orthorhombic TiSiO4 in Cmmm, (100) slab, 6.3-Å-thick slab by WC (remark: doubtful: it includes the strain energy of another functional's geometry) -> surface energy 0.56 J/m^2
rhombohedral InSbTe3 in R3m by PBE+D3(BJ) (remark: doubtful) -> density of electronic states g(E) within roughly 0.2 eV on either side of the Fermi level 0.178 states/eV per atom
GdO in F-43m, (110) surface, 5.7 Å film by MACE-MPA-0 (machine-learned potential) (remark: not the ground state) -> surface energy 0.57 J/m^2
Al2O3, (0001)-oriented slab, ~9 Å thick, outermost Al replaced by In by AM05 -> IP 4.48 eV
AgCuIn2S4 in I-4, (100) surface, 14.0 Å film by DFT (PBEsol) -> avg. NN distance r_NN 2.327 Å, distance between the top and bottom atomic planes of the slab 14.29 Å, minimum distance between any two atoms 2.099 Å
orthorhombic GeS in Pnma, nanosheet, number of layers: 2 by HSE03 -> CBM depth below vacuum 3.28 eV [experimental value: GeS (Pnma): electron affinity 4.11 eV (photoemission ionisation energy minus band gap)]
trigonal ordered Cd0.5Zn0.5O in P3m1, (11-20) slab, 10.1-Å-thick slab by DFT (PBEsol) -> avg. NN distance r_NN 1.984 Å, distance between the top and bottom atomic planes of the slab 8.915 Å, minimum distance between any two atoms 1.865 Å
triclinic Y4TiNi3O12 in P-1 by DFT (PBE) -> mean atomic volume 11.1 Å³ per atom
Hf4TiC2N3 in Cm, Bi substituting for Hf (site 2 of 4), 1 in 12 by r2SCAN meta-GGA -> substitution energy E_sub 8.51 eV
tetragonal WPt in P4/mmm, (110) slab, 11.6-Å-thick slab by DFT (PBE) -> work function Φ 4.64 eV
rhombohedral GeSb2Te4 in R3m, nanosheet, 1 monolayer by DFT-LDA (remark: doubtful) -> IP 4.76 eV
rhombohedral ordered Mg0.5Hg0.5S in R3m by DFT-LDA -> mean atomic volume 23.3 Å³ per atom
hexagonal Sn in P63/mmc by MS2 -> density of electronic states g(E) within roughly 0.4 eV on either side of the Fermi level 0.079 states/eV per atom
cubic Laves phase ZrMo2, tantalum at the zirconium position, sublattice concentration 1/8 by vdW-DF-cx (remark: doubtful: it includes the strain energy of another functional's geometry) -> substitution energy E_sub 0.55 eV
GaAl2Sb3 in Imm2, (010) surface, 19.6 Å film by HSE06 hybrid DFT -> CBM depth below vacuum 3.89 eV
orthorhombic MgGeN2 in Pna21, (100) slab, 13.7-Å-thick slab by DFT-LDA -> calculated smallest direct gap 1.476 eV [experimental value: MgGeN2 (Pna21): band gap 4.28 eV (film, optical transmittance)]